ZnMgSiGeO₆ (R3), Cd_Mg, 1 out of 4 by PBE0@PBE -> calculated widest gap near the Fermi level 5.514 eV, calculated gap between filled and empty levels 5.514 eV
MgGaAlO₄ (R3m), N_O (next to 1 Ga and 3 Mg), 25% N-doped by PBE -> calculated widest gap near the Fermi level 1.183 eV, calculated gap between filled and empty levels 0.000 eV
AlInSb₂ (I4̄2d), Te_Sb, 1 out of 16 by r2SCAN -> calculated widest gap near the Fermi level 0.855 eV, calculated gap between filled and empty levels 0.000 eV
M'-type TaYO₄ by PBE -> calculated widest gap near the Fermi level 4.091 eV, calculated gap between filled and empty levels 4.091 eV [experiment: band gap = 5.1 eV (powder, absorption edge and luminescence excitation)]